Zr$_{3}$GeO$_{8}$ [Amm2, No. 38]
functional: PBEsol
mean atomic volume: 10.9 Å3/atom
experiment: Zr3GeO8 (I-42m): volume = 10.91 Å³/atom (diffraction)

WNaO$_{3}$ [Pm$\bar{3}$m, No. 221]
functional: r2SCAN
mean atomic volume: 11.7 Å3/atom
experiment: volume = 11.41 Å³/atom (diffraction)